Simulation summary

| Formula | Space group | Case | Method | Calculated band gap [eV] | experiment |
|---|---|---|---|---|---|
| stishovite (silica) | - | (1 0 0) face, 10.6 Å film | HSE06@PBE | 6.52 | bulk SiO2 (P42/mnm): optical gap = 8.75 eV (single crystal, 290 K, optical absorption threshold) |
| Mo1 Se1 Te1 | P-3m1 | ultrathin sheet, 2 layers | HSE06@PBE | 1.44 | - |